* tetragonal Zr8NiPtAlGa in P4, tetragonal, 2 + 2 superlattice: r²SCAN mean density of states in a window of roughly ±0.4 eV centred on E_F 1.172 states/eV per atom
* orthorhombic Sr2LiAgIn4Sn2 in Amm2, orthorhombic, 1 + 1 superlattice: vdW-DF-cx mean density of states in a window of roughly ±0.4 eV centred on E_F 0.252 states/eV per atom
* orthorhombic SrFeO2 (strontium iron oxide) in Cmcm, orthorhombic: PBEsol mean density of states in a window of roughly ±0.4 eV centred on E_F 0.551 states/eV per atom, spin polarisation near the Fermi level -70.61 %, maximum local spin moment 2.360 μB [experiment: SrFeO2 (P4/mmm): ordered moment 3.6 μB (for Fe, at 10 K, by neutron diffraction, on a powder)]
* trigonal Ni2Zn2Ge (nickel zinc germanide) in P-3m1, trigonal: optB88-vdW mean density of states in a window of roughly ±0.4 eV centred on E_F 0.457 states/eV per atom
* MnCoFe2Al8 in P4/mmm, 2 + 2 superlattice: HSE06 mean density of states in a window of roughly ±0.4 eV centred on E_F 0.070 states/eV per atom, spin polarisation near the Fermi level -3.21 %, maximum local spin moment 1.469 μB
* BiInAs2 in R3m: WC mean density of states in a window of roughly ±0.4 eV centred on E_F 0.476 states/eV per atom
* tetragonal Ba4GeP in P4/mmm, tetragonal: HSE06 mean density of states in a window of roughly ±0.4 eV centred on E_F 0.458 states/eV per atom, Hill-averaged shear modulus G_H 12.74 GPa, Young's modulus E in the Hill approximation 33.03 GPa, elastic stiffness c11 43.96 GPa, elastic stiffness c12 25.98 GPa, elastic stiffness c13 10.89 GPa
* AlB2-type lutetium diboride in P6/mmm, hexagonal: LDA (VWN) mean density of states in a window of roughly ±0.4 eV centred on E_F 0.289 states/eV per atom
* Ni3Bi in Pm-3m: PBEsol+SOC mean density of states in a window of roughly ±0.4 eV centred on E_F 0.841 states/eV per atom
* Ti4AlGaO2 in P-6m2, 1 + 1 superlattice: PBEsol mean density of states in a window of roughly ±0.4 eV centred on E_F 0.573 states/eV per atom
* hexagonal vanadium antimonide in P6/mmm, hexagonal: LAK mean density of states in a window of roughly ±0.4 eV centred on E_F 0.726 states/eV per atom
* orthorhombic RuBC in Pmm2, orthorhombic, 1 + 1 superlattice: rVV10 mean density of states in a window of roughly ±0.4 eV centred on E_F 0.729 states/eV per atom
* monoclinic CuAuS2F2 in P2/c, monoclinic, 2 + 2 superlattice: r2SCAN+D3(BJ) mean density of states in a window of roughly ±0.4 eV centred on E_F 0.344 states/eV per atom
* orthorhombic intermetallic Ta5Mn in Cmmm, orthorhombic: LDA mean density of states in a window of roughly ±0.4 eV centred on E_F 1.011 states/eV per atom
* hexagonal EuAuAs (europium gold arsenide) in P63/mmc, hexagonal: HSE06 mean density of states in a window of roughly ±0.4 eV centred on E_F 0.076 states/eV per atom, spin polarisation near the Fermi level 65.56 %, maximum local spin moment 6.707 μB
* monoclinic intermetallic NbMoIr2Co4 in C2, monoclinic, 2 + 2 superlattice: BEEF-vdW mean density of states in a window of roughly ±0.4 eV centred on E_F 0.858 states/eV per atom, spin polarisation near the Fermi level -12.61 %, maximum local spin moment 0.903 μB
* cubic intermetallic NbFeCo4 in F-43m, cubic: LDA mean density of states in a window of roughly ±0.4 eV centred on E_F 1.355 states/eV per atom, spin polarisation near the Fermi level -49.94 %, maximum local spin moment 2.500 μB
* orthorhombic intermetallic Mn4FeCoNi2 in Pmmm, orthorhombic, 1 + 1 superlattice: rev-vdW-DF2 (remark: doubtful) mean density of states in a window of roughly ±0.4 eV centred on E_F 1.426 states/eV per atom, spin polarisation near the Fermi level 22.88 %, maximum local spin moment 1.081 μB
* NbMoWAl in P4/mmm, 2 + 2 superlattice: r²SCAN mean density of states in a window of roughly ±0.4 eV centred on E_F 0.758 states/eV per atom
* tetragonal ditungsten boride in I4/mcm, tetragonal: HSE06 mean density of states in a window of roughly ±0.4 eV centred on E_F 0.414 states/eV per atom
* orthorhombic Zr2NbVC2N2 in Pmm2, orthorhombic, 1 + 1 superlattice: HSE03+SOC mean density of states in a window of roughly ±0.4 eV centred on E_F 0.295 states/eV per atom
* hexagonal intermetallic Hf4Os2Al3In3 in P-6m2, hexagonal, 1 + 1 superlattice: HSE06 mean density of states in a window of roughly ±0.4 eV centred on E_F 0.477 states/eV per atom
* Hf2GaC in R-3m: HSE06 mean density of states in a window of roughly ±0.4 eV centred on E_F 0.225 states/eV per atom
* tetragonal intermetallic RuIn2 in P4/mmm, tetragonal: SCAN mean density of states in a window of roughly ±0.4 eV centred on E_F 0.449 states/eV per atom